How well do first-principles methods describe Ba2ZnReO6 (Fm-3m)?

Net moment. Calculations give 0.1 μB/atom with r2SCAN, 0.099 μB/atom with PBE, 0.1 μB/atom with MS2 and 0.091 μB/atom with PBEsol. Experiment gives 0.024 μB (saturation moment per atom, powder, 2 K, SQUID magnetometry).

Lattice constant a. Calculations give 8.184 Å with PBE and 8.1 Å with r2SCAN. Measurements give 8.115 Å (295 K, powder X-ray diffraction), 8.09 Å (90 K, synchrotron X-ray powder diffraction) and 8.106 Å (300 K, synchrotron X-ray powder diffraction).